DFT results

According to r2SCAN, SnTe (No. 160) has a shear elastic modulus of 20.5 GPa and an E-modulus of 50 GPa. Experiment gives SnTe (Fm-3m) a shear modulus of 20.8 GPa (isotropic average of measured elastic constants) and a Young's modulus of 51.2 GPa (ultrasonic pulse echo). According to r2SCAN, CaSnSiO5 (No. 2) has a shear elastic modulus of 60 GPa and an E-modulus of 154 GPa.